First-principles data

Task: estimate the MACE-MPA-0 (machine-learned potential) result for tetragonal RuIrGeSi in P4mm, tetragonal.
Answer: elastic constant C11 403.3 GPa, elastic constant C12 173.4 GPa, elastic constant C13 217.1 GPa, elastic constant C33 233.1 GPa and elastic constant C44 -87.32 GPa

Q: What does PBE give for rock-salt NaCl in Fm-3m (at 8 GPa)?
A: The volume is 18.8 Å³/atom.
In the lab, NaCl (Fm-3m) at ambient pressure shows a volume of 21.99 Å³/atom (293 K, diffraction).

Task: estimate the MACE-MPA-0 (machine-learned potential) result for fcc elemental silver.
Answer: volume 18.0 Å³/atom
In experiments on it, the volume is 17.06 Å³/atom (diffraction).

Task: estimate the TPSS result for tetragonal HfZrMo<sub>2</sub>N<sub>4</sub> in P4/mmm, tetragonal.
Answer: energy of formation -0.99 eV/atom